DFT results

1. tetragonal AcSBr (#129), -1.2% [001] uniaxial strain: PBEsol calculated lowest direct band-gap energy E_dir 3.378 eV
2. hexagonal SrZnOTe (#186): LDA (remark: doubtful: it includes the strain energy of another functional's geometry) ΔHf -1.75 eV per atom
3. cubic YLaAl4 (#216): PBEsol D_calc 4.447 g/cm^3, average nearest-neighbour interatomic distance 2.970 angstrom, lattice constant a 7.945 angstrom, average distance from the La site to its 16 nearest neighbors 3.330 angstrom
4. trigonal tin telluride (SnTe) (#156): r2SCAN+rVV10 atomic volume 35.7 A^3/atom [observed: SnTe (Fm-3m): volume = 31.55 Å³/atom (diffraction)]